HSE06+D3(BJ) gives Y2OIBr (C2/m) a calculated bandgap of 0.5 eV.
HSE06 gives Nb₅W₄Co (P4/mmm) (+3% (100) biaxial strain) (remark: not the ground state; doubtful) a calculated bandgap of 0.0 eV.
HSE06 predicts that BiCsSe₂ (R3̄m) (lattice fixed to that of SmCsSe₂) has a calculated bandgap of 1.5 eV.
LDA predicts that HfTaF₆ (Fm3̄m) (lattice fixed to that of HfVF₆) (remark: doubtful: a missing or small moment may come from starting with too little spin, or none) has a calculated bandgap of 0.0 eV.
HSE06 predicts that Cd₄HgTe₂Se₃ (Cm) (-1.5% (100) biaxial strain) has a calculated bandgap of 0.6 eV.
LDA gives Y₅SiSe₄ (I4/m) a calculated bandgap of 0.0 eV.
PBEsol gives NaSrCoH₆ (F4̄3m) a calculated bandgap of 1.9 eV.
HSE06 predicts that Tl₂Pd₃Se₄ (Fmmm) (lattice fixed to that of Tl₂Ni₃Se₄) has a calculated bandgap of 0.0 eV.
LDA predicts that C6H11NO5 (P1) (+1.5% uniaxial strain along [010]) has a calculated bandgap of 4.6 eV.
r2SCAN gives molybdenum diarsenide (C2/m) (+1% (010) biaxial strain) a calculated bandgap of 0.0 eV. In the lab, unstrained MoAs2 (C2/m) shows a band gap of 0 eV (a metal, no gap).
rev-vdW-DF2 gives Zn₄Pd₆SnPb (C2/m) a calculated bandgap of 0.0 eV.
PBEsol gives rhombohedral AgBiSe2 (R-3m) (at 6 GPa) a calculated bandgap of 0.0 eV. Experimentally, AgBiSe2 (P-3m1) at ambient pressure has a band gap of 0.6 eV (at an unstated temperature).
WC gives Ti₃NbCu₂ (P4/mmm) (+2.4% (100) biaxial strain) a calculated bandgap of 0.0 eV.
DD-r2SCANH predicts that BeZnGe₂N₄ (Aem2) has a calculated bandgap of 3.9 eV.
HSE06+D3 gives C13H6Cl2N3O2 (P21/c) (-4.5% biaxial strain in the (001) plane, other dimensions held) a calculated bandgap of 1.3 eV.
PBEsol gives LiCoC₄O₄ (P4̄3m) (pressurized to 4 GPa) a calculated bandgap of 4.2 eV.
r2SCAN predicts that Tl2SeCl4Br2 (I4/mmm) (-3% biaxial strain in the (001) plane) has a calculated bandgap of 2.2 eV.
HSE06 predicts that sulvanite-type copper vanadium selenide (relaxed from Cmm2) has a calculated bandgap of 1.8 eV.
HSE06 gives Fe₂PtAlC (P4/mmm) a calculated bandgap of 0.0 eV.
r2SCAN predicts that ZrAgPb (I4/mmm) has a calculated bandgap of 0.0 eV.
HSEsol predicts that Sc₅SeS₄ (Immm) (-1% axial strain in the [100] direction) has a calculated bandgap of 0.0 eV.
LDA gives Ba₂SO (Pmma) a calculated bandgap of 1.2 eV.
vdW-DF gives Ti₂Nb₂FeAl₇ (Imm2) a calculated bandgap of 0.0 eV.
LDA gives Zn₂PbS₃ (P3̄m1) a calculated bandgap of 0.0 eV.